Computed values

compound, symmetry, case, theory, remark, result, experiment
ordered ThSi0.5Ge0.5O4, "I-4m2, #119", -, MACE-MPA-0 (machine-learned potential), -, G_VRH 57.95 GPa; aggregate Young's modulus Y (VRH) 154.3 GPa; highest phonon frequency at q = 0 for the cell used in the calculation 836.8 cm-1; mixing energy relative to ThGeO4 and ThSiO4 in the I41/amd structure 1.386 meV per atom; Poisson's ratio (Hill) 0.331; longitudinal wave velocity of the polycrystalline aggregate 5.837 km/s, -
K4AgAuP2, "C2/m, #12", -, r2SCAN, -, calculated bandgap 1.28 eV, -
Ta3WO8, "C2/m, #12", -, PBE, -, electronic DOS in a window of about ±0.4 eV centered on the Fermi energy 0.422 states/eV per atom, -
In2CO, "R3m, #160", "(11-20) surface plane, 5.5 Å slab", r2SCAN, -, ionization energy 4.81 eV, -
PtAu, R-3m, "(10-10) surface, 4.1 Å film", PBEsol, -, mean nearest-neighbor separation 2.694 angstrom; film thickness t from the outermost nuclear positions 2.639 angstrom; minimum nearest-neighbour distance 2.626 angstrom, -
SnGeS2Se2, Pm, "sheet, 2 layers", PBEsol, doubtful, ionization energy 6.14 eV, -
TaTi3Si4, "Pmmm, #47", -, r2SCAN, -, electronic DOS in a window of about ±0.4 eV centered on the Fermi energy 0.538 states/eV per atom, -
alpha-stannous selenide, "Pnma, #62", "2D sheet, thickness of 3 layers", rev-vdW-DF2, "doubtful: the k-points may have missed a band edge, or a crossing of bands", calculated bandgap 0.76 eV, "SnSe (alpha phase, Pnma): band gap = 1.4 eV (few layers, film, 6 layers, 4.2 K, scanning tunneling spectroscopy)"
Si3C, "P3m1, #156", "B on the C site, site fraction 1/9", MACE-MPA-0 (machine-learned potential), -, substitution energy E_sub -0.40 eV, -
Sn9Se16Cl2, "C2/m, #12", dopant pair: middle, PBE+D3, doubtful: it includes the strain energy of another functional's geometry, pair interaction energy (negative = attractive) 0.018 eV, -
AlB2-type YB2, P6/mmm, "Zr substituting for Y, 1 in 8", r2SCAN, -, length of lattice vector a 3.284 angstrom; c 3.820 angstrom; mean dopant-site bond length (CN = 12) 2.645 angstrom; ΔV_atom/V_atom -2.106 %, -
In2TeSe, Pmn21, "sheet, 2 layers", HSEsol, -, calculated direct band gap 1.591 eV, -
WSeTe, "P-3m1, #164", "2D sheet, thickness of 2 layers", HSE06@PBE, -, calculated direct band gap 1.975 eV, -
YAl2N3, "Cmc2_1, #36", "neutral N vacancy (5-fold site), 36-atom supercell, elemental reference states", PBEsol, -, formation energy 4.78 eV, -
Sn3STe2, "P-3m1, #164", "As on the Te site, site fraction 1/8", PBE, -, calculated E_LUMO − E_HOMO 0.000 eV, -
ordered In0.4Al0.6P0.4As0.6, "R3m, #160", -, PBE, -, length of lattice vector a 4.112 angstrom; c 50.48 angstrom; ρ_calc 4.025 g/cm^3; mean nearest-neighbor separation 2.475 angstrom; minimum nearest-neighbour distance 2.372 angstrom, -
FeCoB, Fmmm, "(110) surface, 7.1 Å film", PBEsol, -, electronic DOS in a window of about ±0.2 eV centered on the Fermi energy 0.738 states/eV per atom; spin polarisation in the vicinity of the Fermi level -37.77 %; maximum spin magnetic moment on a single atom 2.568 μB, -
Na3As-type trisodium antimonide, -, "(10-10) surface plane, 4.6 Å slab", PET-OMat-S (machine-learned potential), -, surface energy per unit area 0.41 J m⁻², -
HfTi2TaNb2N6, Pmm2, -, PET-OMAD-S (machine-learned potential), -, highest phonon frequency at q = 0 for the cell used in the calculation 631.9 cm-1; mixing energy relative to HfTi2Nb3N6 and HfTi2Ta3N6 in the Pmm2 structure 2.811 meV per atom, -
ZrTa2C3, "Immm, #71", -, r2SCAN, -, electronic DOS in a window of about ±0.2 eV centered on the Fermi energy 0.277 states/eV per atom, -
NaLuS2, R-3m, -, r2SCAN, -, calculated largest energy gap near the Fermi level 2.721 eV; calculated E_LUMO − E_HOMO 2.721 eV, -
ordered SnS1.25Se0.75, "Cm, #8", "neutral S vacancy (site 2 of 3), 24-atom supercell, elemental reference states", SCAN, doubtful: it includes the strain energy of another functional's geometry, formation energy 1.76 eV, -
ordered Ga0.5Al0.5N, "R3m, #160", -, PBE0@PBE, -, calculated direct band gap 4.670 eV, -
Cu3Au-type PtNi3, -, "(111) surface plane, 6.3 Å slab", PW91, doubtful: it includes the strain energy of another functional's geometry, surface energy per unit area 2.10 J m⁻², -
In3GaP4, P-43m, -, PBEsol, -, ρ_calc 4.651 g/cm^3; mean nearest-neighbor separation 2.444 angstrom; length of lattice vector a 5.770 angstrom; average distance between In and its 4 nearest neighbours 2.537 angstrom; average distance between Ga and its 4 nearest neighbours 2.388 angstrom, -
fcc Ir, Fm-3m, "(001) surface, 3.8 Å film", MACE-MPA-0 (machine-learned potential), -, surface energy per unit area 2.70 J m⁻², -
ordered Ta0.5Nb0.5, "Cmmm, #65", "(010) surface plane, 9.3 Å slab", AM05, -, work function Φ 4.21 eV, -
Ta2O2F3, "C2/c, #15", "neutral F vacancy (site 1 of 2), 28-atom supercell", PBE, doubtful, electronic DOS in a window of about ±0.4 eV centered on the Fermi energy 0.407 states/eV per atom, -
ordered CdS0.25Se0.25Te0.5, "R3m, #160", "neutral Se vacancy, 32-atom supercell", r2SCAN, -, average outward breathing displacement of the defect's nearest neighbours -0.242 angstrom; largest atomic shift in the host crystal 0.953 angstrom, -
ZrTi2N3, "I4/mmm, #139", "Mo on the Ti site, site fraction 1/10", LDA, -, electronic DOS in a window of about ±0.4 eV centered on the Fermi energy 0.400 states/eV per atom, -
α-quartz silicon(IV) oxide, -, "(10-10) surface plane, 11.6 Å slab", PBE, -, mean nearest-neighbor separation 1.591 angstrom; film thickness t from the outermost nuclear positions 10.60 angstrom; minimum nearest-neighbour distance 1.539 angstrom, -
germanium triphosphide (GeP3), "R-3m, #166", "(10-11) surface plane, 10.3 Å slab", PBE, -, electronic DOS in a window of about ±0.2 eV centered on the Fermi energy 0.261 states/eV per atom, -